DFT results

crystal & symmetry & case & functional & result & measured \\
\hline
B$_{4}$N$_{2}$PAs & P3m1 & under an applied pressure of 12 GPa & HSE06 & D(E) averaged from about 0.2 eV below to about 0.2 eV above E$_{F}$ 0.016 states/eV per atom & - \\
zinc telluride & P6$_{3}$/mmc & - & mTASK & computed VBM–CBM gap 0.0 eV & ZnTe (F-43m): band gap = 2.39 eV (2 K) \\
Ca$_{2}$OS & R$\bar{3}$m & - & optB88-vdW & Debye temperature Θ$_{D}$ from the average sound velocity 524.3 K & - \\
Y$_{2}$BiSbTe$_{6}$ & Pm & - & r2SCAN & hole effective mass (harmonic mean over directions) 0.405 m_0 & - \\